Computed values

compound	space group	case	method	remark	result	lab value
PNbS₄	I4̄, tetragonal	under biaxial strain of +2% in the (001) plane	PBE	-	cell volume per atom 28.0 Å^3/atom	-
rock-salt SnSe	Fm3̄m, cubic	-	CHGNet 0.3.0 (machine-learned potential)	-	modulus of rigidity (Hill average) 2.74 GPa; Hill Young's modulus EH 8.06 GPa; elastic tensor component C11 53.16 GPa; elastic tensor component C12 42.87 GPa; elastic tensor component C44 1.75 GPa; ν_VRH 0.471	SnSe (Pnma): Young's modulus 26.4 GPa (ultrasonic pulse echo), Poisson's ratio 0.37 (ultrasonic pulse echo); SnSe (α, Pnma): shear modulus 16 GPa
TiSi	Cmmm, orthorhombic	-	RPBE	without LO-TO splitting	top zone-centre optical mode 344 cm-1	-
ZnGeSi₂P₄	I4̄, tetragonal	-	PBE	-	cell volume per atom 20.1 Å^3/atom	-
Pb₂HfTiO₆	I4mm, tetragonal	under biaxial strain of -1% in the (100) plane	PET-OMAD-S+D3(BJ) (machine-learned potential)	-	cell volume per atom 12.7 Å^3/atom	-
cubic double perovskite BaBiO₃	-	-	WC	doubtful: it includes the strain energy of another functional's geometry	relative energy vs. the C2/m polymorph 30.45 meV per atom	-
Sb2Te3	-	sheet	r2SCAN	doubtful	electron effective mass m* 0.11 m_0	-
WSSe	P6̄m2, hexagonal	+2.4% (0001) biaxial strain, out-of-plane dimension fixed	PBE+D3(BJ)	-	calculated bandgap 0.00 eV	WSSe (P3m1): optical gap 1.84 eV (film, 1 layer, photoluminescence band centre)
IrNi	P4/mmm	-	PBEsol	-	elastic tensor component C13 249.8 GPa; elastic tensor component C33 376.5 GPa; elastic tensor component C44 205.0 GPa; ν_VRH 0.297; speed of sound (longitudinal, polycrystalline) 5.450 km/s; polycrystalline shear wave velocity 2.930 km/s	-
Mn₂NiZnAl₄	Pmmm, orthorhombic	under biaxial strain of -3% in the (001) plane	PBE	-	magnetic moment 0.57 μB/atom	-
Mn₂PCl	R3̄m, rhombohedral	-	PBE+U	doubtful	electron effective mass m* 1.21 m_0	-
Sr₂HfRuO₆	C2/m, monoclinic	-	MACE-MPA-0 (machine-learned potential)	-	modulus of rigidity (Hill average) 53.43 GPa; Hill Young's modulus EH 144.0 GPa	-
Cd₂SSe	P3m1, trigonal	under biaxial strain of -1% in the (0001) plane	PBEsol	-	cell volume per atom 26.2 Å^3/atom	-
FeS	-	2D form, uniaxial strain of -1.5% in the sheet plane, transverse to the shortest primitive vector	PBEsol	-	electronic density of states near the Fermi level (within about 0.2 eV) 0.511 states/eV per atom; E_strain 0.906 meV per atom; uniaxial stress as force per unit width (positive for tension) -0.622 N/m	-
NaLiAu₂	P4/mmm, tetragonal	P = 2 GPa	PBE	-	electronic density of states near the Fermi level (within about 0.2 eV) 0.267 states/eV per atom	-
Sn₂SSe	Pmn2₁, orthorhombic	under biaxial strain of -1.5% in the (010) plane	rev-vdW-DF2	doubtful	electron effective mass m* 0.23 m_0	-
Pt2IrNiGe4	Pm	at 1.5 GPa	PET-OMat-S (machine-learned potential)	-	cell volume per atom 15.7 Å^3/atom	-
KScTi₂O₆	Amm2, orthorhombic	-	PBEsol	-	enthalpy of formation -3.00 eV/atom	-
Fe₇Ni	Im3̄m, cubic	[110] axis strained uniaxially by +3%	PBE	-	cell volume per atom 11.7 Å^3/atom	-
LuGaO₃	C2/m, monoclinic	-	PBE	-	electron effective mass m* 0.35 m_0	-
Pt₂NiCu	P6̄m2, hexagonal	-	r2SCAN	-	electronic density of states near the Fermi level (within about 0.2 eV) 0.912 states/eV per atom; average Fermi velocity 3.839 10⁵ m/s; spin polarization near the Fermi level -55.40 %; maximum spin magnetic moment on a single atom 0.994 μ_B	-
CoAg	P6̄m2, hexagonal	[112̄0] axis strained uniaxially by -2%	EAM (force field)	-	E_strain 2.733 meV per atom; applied uniaxial stress (σ > 0 for tension) -3.140 GPa	-
MgFeF₄	Cmmm, orthorhombic	[001] axis strained uniaxially by -2.25%	PBEsol	doubtful	lowest q = 0 optical phonon frequency ν_opt (minus sign if imaginary) -33.65 cm-1	-
6H-ZnS	-	under biaxial strain of -3% in the (0001) plane	PBE+D3(BJ)+U	-	electron effective mass m* 0.19 m_0	unstrained ZnS (phase not stated): electron mass 0.27 m_e (300 K, zincblende and wurtzite not distinguished)